First-principles data

Q: What does DFT-HSE06 give for the Ti(Al) (q = 0) defect in orthorhombic TiCoAl [No. 63] (pure-element reservoirs, 36-atom supercell) (remark: doubtful: it includes the strain energy of another functional's geometry)?
A: The formation energy is 1.08 eV.

Task: estimate the DFT-HSE06 result for the (311) surface of Cu3Au-type VPt3 (slab thickness = 7.0 Å).
Answer: net spin moment 0.39 Bohr magnetons per atom

Q: What does DFT-r2SCAN give for the Zn(In) defect in tetragonal Zr2PdCu3In2 [No. 115] (substitution level 1/8)?
A: The substitution energy is 0.25 eV.

Q: What does DFT-PBEsol give for the (110) surface of Zr5Mo [P4/mmm] (7.0 Å film)?
A: The work function φ is 4.18 eV.

Q: What does DFT-HSE06 give for the Al(La) (q = 0) defect in tetragonal La2Au3GaAl4 [No. 115] (supercell size: 30 atoms)?
A: The mean density of states in a window of roughly ±0.4 eV centred on EF is 0.353 states/eV per atom.

Task: estimate the MS-PBEl result for the Hf(Ta) defect (13-fold site) in tetragonal Ta3Mn [No. 123] (substitution level 1/24) (remark: doubtful: it includes the strain energy of another functional's geometry).
Answer: substitution energy 0.21 eV

Q: What does TM give for the Sn(Sb) defect (site 1 of 3) in trigonal SbTe [No. 164] (substitution level 1/24) (remark: doubtful: it includes the strain energy of another functional's geometry)?
A: The substitution energy is -0.51 eV.

Task: estimate the DFT-PBEsol result for Zn2SeTe [R3m].
Answer: calculated largest energy gap near the Fermi level 0.510 eV and calculated E_LUMO − E_HOMO 0.510 eV
In the lab, ZnSe0.5Te0.5 (alloy, F-43m) shows a band gap of 2.3 eV.

Task: estimate the HISS result for the (010) surface of orthorhombic GaO (gallium monoxide) [No. 71] (slab thickness = 7.9 Å).
Answer: calculated min. direct gap 3.895 eV

Task: estimate the r2SCAN+rVV10 result for the Pt(Au) defect in L12 AuCu3 (substitution level 1/8) (remark: doubtful).
Answer: substitution energy -0.68 eV

Q: What does DFT-r2SCAN give for cubic TiCu2Al [No. 225]?
A: The lattice constant a is 5.983 angstrom.
When TiCu2Al (Fm-3m) is measured, a = 6.024 Å (diffraction).

Task: estimate the r2SCAN+SOC result for the F(i) (q = 0) defect in orthorhombic Cd6SSe2Te3 [No. 21] (pure-element reservoirs, 24-atom supercell) (remark: doubtful: it includes the strain energy of another functional's geometry).
Answer: formation energy -2.36 eV

Q: What does DFT-r2SCAN give for the Cl(Br) defect in a sheet of LaBr2 (lanthanum dibromide) (substitution level 1/24) (remark: doubtful: the cells may differ in a second way, such as a distortion that only some of them made, so their differences needn't come from the stated change)?
A: The substitution energy is -0.47 eV.

Task: estimate the SevenNet-0 (machine-learned potential) result for the Mg(Co) defect (site 2 of 2) in rhombohedral FeCo2NiSe6 [No. 146] (substitution level 1/6).
Answer: substitution energy -1.03 eV

Task: estimate the r2SCAN+rVV10 result for the Au(Ni) defect in tetragonal NiGa5 [No. 140] (substitution level 1/4) (remark: doubtful).
Answer: substitution energy 0.92 eV

Q: What does DFT-r2SCAN give for monoclinic HgMg2SeSTe [No. 8]?
A: The volume is 28.0 A^3/atom.

Q: What does r2SCAN+SOC give for the (101) surface of tetragonal Ta3WMo2 [No. 123] (slab thickness = 12.1 Å)?
A: The work function φ is 3.83 eV.

Task: estimate the DFT-r2SCAN result for rhombohedral Ta4Mo3 [No. 166].
Answer: mean density of states in a window of roughly ±0.4 eV centred on EF 0.767 states/eV per atom

Q: What does DFT-r2SCAN give for the Ba(Cs) defect in cubic Cs2KMoF6 [No. 225] (substitution level 1/6)?
A: The calculated largest energy gap near the Fermi level is 1.718 eV and the calculated E_LUMO − E_HOMO is 0.000 eV.

Q: What does DFT-HSE06 give for the (100) surface of tetragonal SrNiSi3 [No. 107] (slab thickness = 12.4 Å)?
A: The work function φ is 3.73 eV.

Task: estimate the DFT-PBEsol result for the (110) surface of ScInMnSe3 [Cmcm] (11.1 Å film) (remark: not the ground state).
Answer: net spin moment 0.79 Bohr magnetons per atom

Q: What does r2SCAN+SOC give for the (10-10) surface of BaCa3Pd [P63/mmc] (14.1 Å film)?
A: The mean density of states in a window of roughly ±0.2 eV centred on EF is 0.884 states/eV per atom.

Task: estimate the rVV10 result for hafnium-site vanadium (site 1 of 2) in triclinic HfTiS3Se [No. 2] (substitution level 1/4) (remark: doubtful: it relaxed to a cell whose proportions differ from the given one's by over 8%).
Answer: mean density of states in a window of roughly ±0.4 eV centred on EF 0.308 states/eV per atom, spin polarization ratio near the Fermi energy 44.44 %, M_tot per cell 1.137 μB and largest local spin magnetic moment μ_spin 1.136 μB

Task: estimate the DFT-r2SCAN result for the (010) surface of orthorhombic La3Pt2NiZnSn2 [No. 38] (slab thickness = 19.4 Å).
Answer: mean density of states in a window of roughly ±0.2 eV centred on EF 0.627 states/eV per atom

Q: What does DFT (LDA) give for monoclinic Mn2Fe [No. 15] (remark: doubtful: it includes the strain energy of another functional's geometry)?
A: The formation energy is -0.12 eV/atom.

Task: estimate the DFT-r2SCAN result for In substituting for Pd (next to 8 Ag and 4 Pd) in Pd4Ag5 [C2/m] (1 in 16).
Answer: substitution energy -0.96 eV

Task: estimate the TM result for the Cd(Sc) defect (site 2 of 2) in rhombohedral Sc2PbHfO6 [No. 146] (substitution level 1/8).
Answer: M_tot per cell 1 μB and largest local spin magnetic moment μ_spin 0.207 μB

Q: What does DFT-r2SCAN give for the (100) surface of orthorhombic Sn2Ge3C [No. 44] (slab thickness = 7.8 Å)?
A: The EA is 4.26 eV.

Task: estimate the EAM (force field) result for Ta2W3Mo2 [R-3m] (remark: without LO-TO splitting).
Answer: maximum zone-center phonon frequency (no LO-TO splitting) 231 cm⁻¹

Q: What does GAM give for the Li(Zn) defect in rhombohedral ZnMn3O7 [No. 148] (substitution level 1/4) (remark: not the ground state; doubtful: it includes the strain energy of another functional's geometry)?
A: The substitution energy is 0.29 eV.

Q: What does DFT-r2SCAN give for the (100) surface of La3Cu2Sn2 [Immm] (6.6 Å film)?
A: The work function φ is 3.54 eV.

Q: What does DFT-PBEsol give for Pt substituting for Ir in Ca2IrInN [P4/mmm] (1 in 6)?
A: The mean density of states in a window of roughly ±0.4 eV centred on EF is 0.458 states/eV per atom.